According to SCAN0, ramsdellite TiO2 (uniaxially strained by -1.2% along [001]) has a calculated band gap of 5.21 eV. In the lab, unstrained TiO2 (phase not stated) shows a band gap of 3.0 eV (298 K).
According to PBEsol, orthorhombic MnAl6 (strained +2.4% in shear between [001] and [100]) has a calculated band gap of 0.00 eV. In the lab, unstrained MnAl6 (Cmcm) shows a band gap of 0 eV (metallic, no gap).
According to r²SCAN+rVV10, RePt3O6 (rhenium platinum oxide) (Cmmm) has a calculated band gap of 0.00 eV.
At the vdW-DF-cx level, MnS2 (P-3m1) shows a calculated band gap of 0.00 eV. Measurements on MnS2 (Pa-3) find a band gap of 2.0 eV (approximate value quoted from Zhou et al.).
According to HSE06, CaNiO3 (calcium nickel oxide) (P6_3mc) has a calculated band gap of 3.07 eV.
At the PBEsol+DMFT level, MAX-phase Ti2GaN (uniaxially strained by +2.25% along [0001], zero transverse strain) shows a calculated band gap of 0.00 eV.
At the EV93 level, TiRh4ZnCdAl (P4mm) (+3% uniaxial strain along [001]) shows a calculated band gap of 0.00 eV.
At the HSE06 level, chalcopyrite-type CuPN2 shows a calculated band gap of 3.35 eV.
According to PBEsol, Sc5CoGa4 intermetallic (P4/mmm) ((001) plane strained biaxially by -1%) has a calculated band gap of 0.00 eV.
According to r²SCAN+D3(BJ), Rb2I3BrF2 (I4mm) (on the lattice of Cs2I3BrF2) has a calculated band gap of 1.57 eV.
According to optB88-vdW, In5AlN6 (indium aluminum nitride) (P3m1) (remark: doubtful: the gap is so narrow that the bands may be crossed or inverted) has a calculated band gap of 0.03 eV.
According to SCAN+rVV10, Li2Ti7Nb6O30 (P3) (-4.5% uniaxial strain along [1-100]) has a calculated band gap of 2.97 eV.